Calculated properties

compound, symmetry, case, method, remark, result, experiment
CoOsZr2, R-3m, +1.5% biaxial strain in the (110) plane, HISS, not the ground state, net spin moment 0.00 μB/atom, -
Hf2MoN2V, Amm2, -, DFT (PBEsol), without LO-TO splitting, ω_max(Γ) 648 cm⁻¹, -
Au2KP, I-42d, +0.75% biaxial strain in the (001) plane, DFT (PBEsol), -, V/N 30.2 Å³/atom, -
WC-type ruthenium monoboride, -, -, PET-MAD-S 1.6 (machine-learned potential), -, V/N 10.0 Å³/atom, -
Al2MgNi5, I4/mmm, on the lattice of MgPt5Al2, DFT (r2SCAN), -, average nearest-neighbor distance ⟨dNN⟩ 2.624 Å; mean distance d_avg of the 12 nearest atoms from the Ni site 2.789 Å, -
AlB2P2Sb, P3m1, -, PET-OMAD-S (machine-learned potential), -, min. optical phonon freq. at Γ (imag. as negative) 93.28 cm⁻¹, -
IrNbV4, F-43m, on the lattice of NbV4Co, DFT (r2SCAN), -, calculated bandgap energy 0.00 eV, -
AlCoLiNb, F-43m, -, mBJ, -, electron band mass 0.23 m_0, -
Cs2Cu2Te4Zr, C222, -, PET-OMat-S (machine-learned potential), -, min. optical phonon freq. at Γ (imag. as negative) 44.92 cm⁻¹, -
BrClO2Rb6, Cmmm, on the lattice of K6O2ClBr, DD-PBE0, -, calculated bandgap energy 3.22 eV, -
Ti7C2N5, C2/m, -, DFT (LDA), -, DOS near EF (about ±0.4 eV) 0.355 states/eV per atom, -
C2CrFeNa6O14Si2, Pm, -, MN12-SX, not the ground state, calculated bandgap energy 4.22 eV, -
Fe2Pd5Pt2, C2/m, spins ferromagnetic, DFT (r2SCAN), -, net spin moment 0.99 μB/atom, -
Co2Nb3Si4Ta, C2, -, PET-OMat-S (machine-learned potential), -, ΔEf -0.69 eV per atom, -
niobium oxytribromide, Aem2, -, r2SCAN+D3(BJ), -, crystallographic density Dx 3.587 g cm⁻³; average nearest-neighbor distance ⟨dNN⟩ 2.183 Å; unit-cell edge length a 8.264 Å; b 13.95 Å; length of lattice vector c 5.601 Å; average distance from the Nb site to its first coordination shell 1.774 Å, -
Co6GeV, P4/mmm, -, optB88-vdW, -, DOS near EF (about ±0.2 eV) 1.256 states/eV per atom; degree of spin polarisation around EF -42.59 %; highest spin magnetic moment among all atomic sites 1.386 μ_B, -
C5H5Cl3Zr, P21/m, at 1.5 GPa, rVV10, -, V/N 13.4 Å³/atom, -
AlCa5Mg4, P4/mmm, -, DFT (PBEsol), -, V/N 29.0 Å³/atom, -
AuIn2Ni3, P6/mmm, -, DFT (r2SCAN), -, V/N 16.6 Å³/atom, -
wurtz-stannite CdCu2S4Si, -, at 2.5 GPa, DFT (r2SCAN), -, onset energy of strong light absorption (abs. coeff. 10/μm) 3.096 eV; reflectivity at 589 nm 23.34 %; real part of the complex refractive index at 589 nm 2.866; extinction coefficient at 589 nm 0.084; real part of the complex refractive index at 193 nm 2.211; extinction coefficient at 193 nm 1.581, -
CdTiP2O8, C2/m, -, DFT (r2SCAN), doubtful, electron band mass 2.50 m_0, -
AuAg2Sn2, Pmma, -, SCAN, -, DOS near EF (about ±0.2 eV) 0.320 states/eV per atom, -
Rb2CaMgSb2, P21/m, -, hybrid DFT (HSE06), -, calculated bandgap energy 1.83 eV, -
Mg3MnO4, Pmmm, -, DFT (PBEsol), -, calculated bandgap energy 1.42 eV, -
SiTa8, I4/mmm, -, DFT (r2SCAN), -, V/N 17.5 Å³/atom, -
BSe, R-3m, -, DFT (LDA), -, hole effective mass (harmonic mean over directions) 0.633 m_0, -
Ge3Hf5, P63/mcm, -0.5% biaxial strain in the (0001) plane, DFT (r2SCAN), -, V/N 18.7 Å³/atom, -
Co4Fe3, R3, -, MACE-MPA-0 (machine-learned potential), -, ΔEf 0.04 eV per atom, -
Ag3Ga2ScSe6, I-4, -, PET-MAD-S 1.6 (machine-learned potential), -, B0 52 GPa, -
CsSn2Br5, I4/mcm, +1.5% uniaxial strain along [110], DFT (r2SCAN), -, V/N 36.1 Å³/atom, unstrained CsSn2Br5 (I4/mcm): volume = 34.36 Å³/atom (diffraction)
CoPt3, Pm-3m, -1.5% uniaxial strain along [110], PBEsol+DMFT, -, largest screened d-shell local moment in the paramagnetic phase 1.736 μ_B; maximum equal-time d-shell moment 1.967 μ_B, -
ScPdNS, P4/mmm, -, DFT (PBEsol), without LO-TO splitting, ω_max(Γ) 368 cm⁻¹, -